DFT results

DFT-r2SCAN predicts that neutral Sb_As (site 1 of 4) in Ga₃As₂Sb (space group Cm) (relative to the pure elements, supercell of 36 atoms) has a formation energy E_f of 0.6 eV.
PET-OMAD-S (machine-learned potential) predicts that neutral v_Mo in C15 ZrMo₂ (space group Fd3̄m) (24-atom supercell, Mo-rich conditions) has a formation energy E_f of 2.9 eV.
DFT-PBE gives the (112̄0) facet of PbSi₂Ge₃ (space group P3m1) (8.3 Å slab) a mean nearest-neighbour distance of 2.478 Å, an extent of the slab's atomic coordinates along the surface normal of 7.694 Å and a shortest interatomic distance d_min of 2.386 Å.
DFT-PBE predicts that the (11-20) surface of AgGaO2 (space group P3m1) (9.6 Å film) (remark: doubtful: the cells may differ in a second way, such as a distortion that only some of them made, so their differences needn't come from the stated change) has a mean nearest-neighbour distance of 1.958 Å, an extent of the slab's atomic coordinates along the surface normal of 9.128 Å and a shortest interatomic distance d_min of 1.787 Å.
DFT-PBE predicts that the (010) surface of monoclinic HfO2 (space group P21/c) (7.8 Å film) (remark: doubtful: it includes the strain energy of another functional's geometry) has a surface energy per unit area of 2.6 J/m^2.
PBE+D3(BJ) gives a sheet of Ta4SeS (space group P4mm) (1 layer) a mean nearest-neighbour distance of 2.660 Å, a vertical distance between the top and bottom atoms of 7.099 Å and a unit-cell parameter a of 3.332 Å.
TPSS predicts that Sb_Si in diamond cubic Si (1 out of 54) (remark: doubtful: it includes the strain energy of another functional's geometry) has a ΔE_sub of 1.1 eV.
DFT-r2SCAN gives the (112̄0) facet of InGaSb₂ (space group P3m1) (6.8 Å slab) a valence band maximum below the vacuum level of 5.1 eV.
DFT (LDA) predicts that the (0 0 1) facet of Mg₂LaNi (space group Cmcm) (12.4 Å slab) has an average DOS within approximately ±0.2 eV of the Fermi level of 0.555 states/eV per atom.
DFT-r2SCAN gives rock-salt ZrN (space group Fm3̄m) an average DOS within approximately ±0.2 eV of the Fermi level of 0.323 states/eV per atom and a ⟨vF⟩ of 10.51 10⁵ m/s.
B3LYP predicts that orthorhombic perovskite LaScO₃ has a calculated Eg^dir of 6.166 eV. Measurements on it find a band gap of 6.0 eV (onset of optical conductivity).
DFT-PBEsol gives VCoSi (space group F4̄3m) an elastic stiffness coefficient c44 of 118.5 GPa and a Hill-averaged Poisson ratio of 0.272.